{"formula": "In4P3Bi", "sg": "I-42m", "xc": "DFT-HSE06", "calculated minimum direct band gap [eV]": 0.481}
{"formula": "In4GaN5", "sg": "I-4", "case": "+2.4% biaxial strain in the (001) plane", "xc": "DFT-HSE06", "calculated minimum direct band gap [eV]": 0.698, "strain energy [meV per atom]": 8.292, "average in-plane stress (tensile positive) [GPa]": 3.751, "experiment": "Ga0.2In0.8N (alloy, P63mc): band gap 0.98 eV (film, 10 K, photoluminescence)"}
{"formula": "SrNiSO6", "sg": "P312", "xc": "Hartree-Fock", "calculated minimum direct band gap [eV]": 11.61}
{"formula": "CsRbLi2Br4", "sg": "Imm2", "case": "+3.6% shear strain between [100] and [010]", "xc": "DFT-HSE06", "calculated minimum direct band gap [eV]": 5.313}